Crystal, Space group, Case, Functional, Remark, Result, observed
Ag2BiSbF8, I4/mmm, -, DFT-PBEsol, -, cell volume per atom 14.7 Å^3/atom, -
LaPb(001) slab, I4_1/amd, 5.5 Å thick layer, DFT-r2SCAN, -, average nearest-neighbor distance 3.370 Å; slab thickness d between the centres of the outermost atoms 3.038 Å; shortest nearest-neighbor distance 3.370 Å, -
Y6PAs5, C2/m, "Sr substituting for Y (site 1 of 2), 1 in 18", BLYP, -, density of electronic states g(E) within roughly 0.4 eV on either side of the Fermi level 0.169 states/eV per atom, -
V3Te2, I4/mmm, "2D slab, 2-layer-thick film", r2SCAN+D3(BJ), -, density of electronic states g(E) within roughly 0.2 eV on either side of the Fermi level 0.705 states/eV per atom, -
InSn2Te3(11-20) slab, P-3m1, 4.4 Å thick layer, DFT (LDA), -, density of electronic states g(E) within roughly 0.2 eV on either side of the Fermi level 0.403 states/eV per atom, -
Cu2Pd8Pt, C2/m, -, EAM (force field), -, θD from the mean sound velocity 286.7 K, -
Mg2LaZn2(100) slab, I4/mmm, 8.6 Å thick layer, HSE12, -, density of electronic states g(E) within roughly 0.2 eV on either side of the Fermi level 0.560 states/eV per atom, -
Rh2CuAl(110) slab, Fm-3m, 6.3 Å thick layer, r2SCAN+D3(BJ), -, density of electronic states g(E) within roughly 0.2 eV on either side of the Fermi level 0.838 states/eV per atom, -
YScCS, R3m, "(11-20) surface, 8.9 Å film", WC, doubtful: it includes the strain energy of another functional's geometry, surface energy γ 1.88 J m-2, -
La2AuCu2, P4/mbm, -, TM, -, density of electronic states g(E) within roughly 0.4 eV on either side of the Fermi level 0.786 states/eV per atom, -
Ga2Al4N3As3, P3m1, "Hg_Al (next to 4 As), 1 out of 12", optB86b-vdW, doubtful: it includes the strain energy of another functional's geometry, substitutional energy 1.60 eV, -
Ca2VO4, -, "slab model of the (010) surface, thickness ≈ 14 Å, indices referred to the ordered cell, Pb substituted for the outermost Ca", DFT-HSE06, -, ionization energy 5.21 eV, -
Pd3Ni, I4/mmm, -, vdW-DF-cx, -, density of electronic states g(E) within roughly 0.2 eV on either side of the Fermi level 1.679 states/eV per atom; avg. Fermi velocity vF 2.574 10⁵ m/s; spin polarization P close to the Fermi level -61.12 %; maximum site-projected spin moment 0.875 μ_B, -
TiCuNiAl, F-43m, -, PBEsol+DMFT, -, highest long-lived on-site d-electron moment in the paramagnetic (PM) phase 0.106 μ_B; largest instantaneous d-shell magnetic moment 1.636 μ_B; effective mass enhancement 1.199, -
TlInSe, C2/m, -, PET-OMat-S (machine-learned potential), -, formation energy per atom -0.37 eV/atom, -
HfPo, P63/mmc, "neutral Po vacancy, 36-atom cell, Hf-rich", optB88-vdW, doubtful: it includes the strain energy of another functional's geometry, defect formation energy -1.23 eV, -
Y2NiZnO6(11-20) slab, R-3, 10.9 Å thick layer, HISS, doubtful: it includes the strain energy of another functional's geometry, surface energy γ 1.28 J m-2, -
In2AsSb(110) slab, Pmc2_1, 15.4 Å thick layer, DFT-HSE06, -, calculated E_gap 0.92 eV, "InAs0.50Sb0.50 (alloy, zinc blende, F-43m): band gap 0.11 eV (film, 5 K, magneto-infrared transmission)"
Cd5ZnS5Se, Cm, -, r2SCAN+rVV10, -, calculated largest energy gap near the Fermi level 1.514 eV; calculated E_gap (HOMO-LUMO) 1.514 eV, -
TaSn2SSe5, Cm, "neutral Li interstitial, 27-atom cell", HSE06+D3(BJ), -, density of electronic states g(E) within roughly 0.4 eV on either side of the Fermi level 0.216 states/eV per atom, -
TeSe2, R-3m, "2D slab, 3-layer-thick film", HSE06+D3, -, ionization energy 5.77 eV, -
Ta4WTiC6, P3m1, "Zr_Ta (site 2 of 4), 1 out of 16", PET-OMAD-S (machine-learned potential), -, substitutional energy -0.66 eV, -
Nb3Pd, -, "slab model of the (010) surface, ~9 Å slab cut parallel to {110} of the cubic parent structure, with Cr occupying the outermost Nb sites", DFT-HSE06, -, calculated E_gap 0.00 eV, -
Ta4AuC3, P6_3/mmc, -, WC, doubtful: it includes the strain energy of another functional's geometry, formation energy per atom -0.60 eV/atom, -
BaSr2SnO, P4/mmm, -, DFT-r2SCAN, -, cell volume per atom 29.2 Å^3/atom, -
La2Ir4GaSi3, P-4m2, "V_Ir^0 (site 2 of 3), simulation box of 30 atoms", DFT-r2SCAN, -, density of electronic states g(E) within roughly 0.4 eV on either side of the Fermi level 0.540 states/eV per atom, -
YScZnIn(110) slab, F-43m, 5.0 Å thick layer, DFT-HSE06, doubtful: it includes the strain energy of another functional's geometry, surface energy γ 1.12 J m-2, -
Si2CN4, Aea2, -, DFT-HSE06, -, calculated largest energy gap near the Fermi level 5.793 eV; calculated E_gap (HOMO-LUMO) 5.793 eV, -
Cs4BaCaCl4IBr3, Amm2, -, DFT-HSE06, -, formation energy per atom -2.22 eV/atom, -
Sr2Bi2O5, P21/c, "Zn substituting for Bi, 1 in 8", DFT-HSE06, "doubtful: a missing or small moment may come from starting with too little spin, or none", calculated largest energy gap near the Fermi level 2.865 eV; calculated E_gap (HOMO-LUMO) 0.000 eV, -
MgTiTa2O8, C2, "Nb_Ti, 1 out of 4", r2SCAN+D3(BJ), doubtful: it includes the strain energy of another functional's geometry, substitutional energy 2.23 eV, -
cotunnite HfO2, Pnma, "Mn_Hf, 1 out of 8", DFT-HSE06, -, "lattice constant a 5.647 Å; unit-cell edge length b 3.284 Å; lattice constant c 6.399 Å; ⟨dNN⟩ (dopant site, 9-fold coordination) 2.297 Å; relative change in volume per atom -0.115 %", -